DFT results

PBEsol run on C49 TiSi2 (Cmcm) finished: formation energy per atom = -0.7 eV per atom [experiment: TiSi2 (Fddd): formation enthalpy = -160 kJ/mol (mass spectrometry)]
PBE run on VTaZrSi6 (P2), +0.75% uniaxial deformation along [010] finished: calculated electronic band gap = 0.0 eV